First-principles data

At the PET-OMAD-S (machine-learned potential) level, LaLi5 (F-43m) shows a lowest optical-branch frequency at the BZ center (negative for an imaginary mode) of 111.9 cm^-1.

According to PET-OMat-S (machine-learned potential), Cu3AsTe4 (I-42m, No. 121) has an arithmetic mean of the Voigt and Reuss shear moduli of 15.32 GPa, a Young's modulus E in the Hill approximation of 41.89 GPa, a C11 of 68.05 GPa, a C12 of 46.49 GPa, a C13 of 45.23 GPa and a C33 of 63.31 GPa.

According to r2SCAN+rVV10, Cd3Pb2Se4Te (R3m, No. 160) has a harmonic average of the effective mass of holes over crystal directions of 0.344 m_e.

In experiments on MoNi3 (Pmmn), the volume is 11.90 Å³/atom (diffraction). According to PBEsol, MoNi3 (P63/mmc, No. 194) has a mean atomic volume of 11.5 A^3/atom.

According to vdW-DF3-opt2, Sr4CuAuBi2 (P4/mmm, No. 123) has a mean atomic volume of 30.5 A^3/atom.

At the WC level, NbAu2 (Fd-3m) (remark: doubtful: it includes the strain energy of another functional's geometry) shows a formation energy from the elements of 0.31 eV atom⁻¹.

According to PET-OMat-S (machine-learned potential), W2Ir3Co3 (P-6m2, No. 187) (under biaxial strain of -1.5% in the (11-20) plane) has an elastic strain energy of 11.55 meV per atom and a ⟨σ∥⟩ (tension positive) of -9.361 GPa.

According to HSE06+D3, W3S2Se4 (P3m1, No. 156) (uniaxially strained by +0.5% along [11-20]) has a unit cell dimension a of 3.225 Å, a unit-cell parameter c of 19.97 Å, a volumetric mass density of 8.575 g/cm³, a mean distance to the closest neighbouring atom of 2.473 Å, a shortest W nearest-neighbour distance of 2.408 Å and a longest W bond length in the first coordination shell of 2.509 Å.

According to SOGGA, Y3FeAl5 (P-62m, No. 189) (remark: not the ground state) has a mean atomic volume of 19.6 A^3/atom.

At the mTASK level, MgGeN2 (R-3m, No. 166) shows a me* of 0.42 m_e.

According to vdW-DF-C09, TaMo3Se6Te2 (Cm, No. 8) has a mean density of states in a window of roughly ±0.4 eV centred on EF of 0.337 states/eV per atom.

At the PBEsol level, ScAuSnS3 (Cmcm, No. 63) shows a mean atomic volume of 21.6 A^3/atom.